Calculated properties

[HSEsol] ordered Hf0.5Ti0.5O2 in C2: computed E_gap = 4.0 eV [lab value: Hf0.5Ti0.5O2 (orthorhombic, Pbcn): optical gap = 3.42 eV (film, as deposited, indirect allowed transition, XPS Hf:Ti 0.48:0.52, optical absorption)]
[GGA-PBEsol] Pd4Ni2Si3 in Amm2, (010) face, 5.3 Å film: computed E_gap = 0.0 eV
[HSE] Al2NP in P3m1, (11-20) face, 7.0 Å film: computed E_gap = 2.4 eV
[HSE06@PBE] Sr2HfZrO6 in Pmna: computed E_gap = 5.6 eV
[r²SCAN+rVV10] 2H-SnS2 in P-3m1, 2D sheet, 4 layers: computed E_gap = 1.7 eV [lab value: SnS2 (P-3m1): band gap = 2.27 eV (monolayer)]
[GGA-PBEsol] ZrBeSi in P63/mmc, (11-20) surface, 7.4 Å film: computed E_gap = 0.0 eV
[r²SCAN] CrCl3, 2D sheet: computed E_gap = 2.5 eV
[DFT-LDA] ordered SnS0.5Te0.5 in Cm, (010) face, 4.3 Å film: computed E_gap = 1.1 eV
[HSE] Li3PSe4 in I-42m: computed E_gap = 2.9 eV
[HSE06@PBE] Cd2ZnSSe2 in I-4m2, (100) surface, 4.2 Å film: computed E_gap = 2.9 eV
[rVV10] ordered W0.5Mo0.5Te2 in Pmmn, 2D sheet, 2 layers: computed E_gap = 1.0 eV
[revPBE+D3(BJ)] zinc-blende ZnSe, (110) face, 6.0 Å film: computed E_gap = 2.0 eV [lab value: ZnSe (F-43m): band gap = 2.7 eV (p-type)]
[HSE] Si3AsP2, 2D sheet: computed E_gap = 2.3 eV
[r²SCAN+D3(BJ)] A7 P: computed E_gap = 0.0 eV [lab value: P (black phosphorus): band gap = 0.31 eV (direct, bulk)]
[DFT-LDA] InGa3Sb4 in R3m, (11-20) surface, 6.7 Å film: computed E_gap = 0.2 eV [lab value: bulk Ga0.75In0.25Sb (alloy, F-43m): band gap = 0.5 eV (polycrystal, 300 K, electrical and optical)]
[HSE] InGaTeS in R3m: computed E_gap = 0.7 eV
[GGA-PBE] HfZrN in Cmmm, (010) face, 11.5 Å film: computed E_gap = 0.0 eV
[PBE+D3(BJ)] TiS2 in P-3m1, sheet, 5 layers: computed E_gap = 0.0 eV [lab value: TiS2 (P-3m1): band gap = 1.0 eV (film, 1 layer, ARPES)]
[GGA-PBE] NaLi3TiSe4 in P-43m: computed E_gap = 2.2 eV
[GGA-PBE] CuAl7 in R-3m, (11-20) face, 7.1 Å film: computed E_gap = 0.0 eV
[DFT-LDA] lonsdaleite-type Sn, (0001) face, 11.3 Å film, hydrogen-capped: computed E_gap = 0.0 eV [lab value: bulk Sn (α (gray tin)): band gap = 0.0 eV]
[WC] InGa2PSb2 in Imm2: computed E_gap = 0.0 eV
[DFT-LDA] 1T-SnSe2 in P-3m1: computed E_gap = 0.2 eV [lab value: band gap = 1.0 eV (1T layered hexagonal (trigonal), optical absorption)]
[HSE06@PBE] SiS2, (110)-oriented slab, about 10 Å thick, with Se for the outermost S: computed E_gap = 3.1 eV